Computed values

Task: estimate the r2SCAN meta-GGA result for HfSnO4 (P-4m2).
Answer: calculated smallest direct gap 2.741 eV

Q: What does HSE06@PBE give for BaPbN2C2S2Cl2 (Pm)?
A: The calculated smallest direct gap is 3.988 eV.

Task: estimate the DFT (PBEsol) result for rhombohedral Cd2SeTe (R3m) (ε_biax = +2% in the (0001) plane).
Answer: calculated smallest direct gap 0.231 eV

Q: What does HSE06@PBE give for trigonal MgCdZnO3 (P3m1) ([0001] axis strained uniaxially by +3%)?
A: The calculated smallest direct gap is 1.861 eV.

Task: estimate the HSE03 result for InAl3Sb4 (R3m).
Answer: calculated smallest direct gap 1.139 eV

Task: estimate the HSE06@PBE result for cubic Cs2TlBiBr6 (Fm-3m).
Answer: calculated smallest direct gap 2.231 eV

Task: estimate the GFN1-xTB (tight binding) result for α-Si3N4.
Answer: calculated smallest direct gap 5.183 eV
In the lab, Si3N4 (P31c) shows an optical gap of 5.6 eV (powder, diffuse reflectance edge).

Q: What does B3PW91 give for rhombohedral Ru4SnSi3 (R3) (at the lattice parameters of Ru4GeSi3) (remark: doubtful: the step to a band edge, which was taken from another method's bands, may not hold here)?
A: The calculated smallest direct gap is 1.031 eV.

Q: What does HSE06 hybrid DFT give for tetragonal SrPbZrTiO6 (P4mm) ([001] axis strained uniaxially by +1.5%)?
A: The calculated smallest direct gap is 3.877 eV.

Task: estimate the DFT (PBE) result for a freestanding sheet of InTe (biaxial strain ε∥ = +1%).
Answer: calculated smallest direct gap 1.252 eV

Q: What does PBE+D3(BJ) give for tetragonal Cd2PbSe3 (I-4m2)?
A: The calculated smallest direct gap is 0.946 eV.

Task: estimate the DFT (PBE) result for monoclinic SnSiO4 (P2).
Answer: calculated smallest direct gap 2.150 eV

Task: estimate the RPBE result for SrMnO3 (P63/mmc) (spins alternating (0001) planes).
Answer: calculated smallest direct gap 2.000 eV
Measurements on SrMnO3 (4H hexagonal perovskite, P63/mmc) find a band gap of 2.5 eV (film, UV-Vis transmission).

Task: estimate the PBE0@PBE result for trigonal K3Sb2Cl9 (P321).
Answer: calculated smallest direct gap 4.038 eV

Task: estimate the GW (G0W0 from LDA) result for orthorhombic GeSiO4 (Cmmm).
Answer: calculated smallest direct gap 5.019 eV

Task: estimate the HSE06@PBE result for hexagonal BaGeO3 (P63mc).
Answer: calculated smallest direct gap 5.452 eV

Task: estimate the HSE06+D3(BJ) result for tetragonal RbNaPb2Cl6 (P4/mmm).
Answer: calculated smallest direct gap 2.356 eV

Q: What does DFT-LDA give for half-Heusler TiCoSb ([110] axis strained uniaxially by +2.4%)?
A: The calculated smallest direct gap is 1.755 eV.

Task: estimate the DFT-LDA result for tetragonal BaSrHf2O6 (P4/mmm) (applied [001]–[110] shear of +2.25%).
Answer: calculated smallest direct gap 3.625 eV

Q: What does r²SCAN+D3(BJ) give for Mg2CdZn3O6 (Cm) (-2.25% uniaxial strain along [001])?
A: The calculated smallest direct gap is 1.647 eV.

Q: What does revPBE give for orthorhombic Ga2Al2P3As (Amm2)?
A: The calculated smallest direct gap is 1.472 eV.

Task: estimate the r2SCAN meta-GGA result for MgCd2Zn2Te5 (R3m).
Answer: calculated smallest direct gap 1.286 eV

Task: estimate the HSE06@PBE result for rhombohedral AlGa3O6 (R3) (ε_biax = +1.5% in the (0001) plane).
Answer: calculated smallest direct gap 4.427 eV
Measurements on Al0.5Ga1.5O3 (alloy, monoclinic beta, C2/m) find a band gap of 5.15 eV (film, XPS energy loss onset).

Q: What does r2SCAN meta-GGA give for alpha-quartz SiO2 (P3221) (-2.4% biaxial strain in the (0001) plane)?
A: The calculated smallest direct gap is 6.988 eV.
Experiment gives unstrained SiO2 (P42/mnm) an optical gap of 8.75 eV (single crystal, 290 K, optical absorption threshold).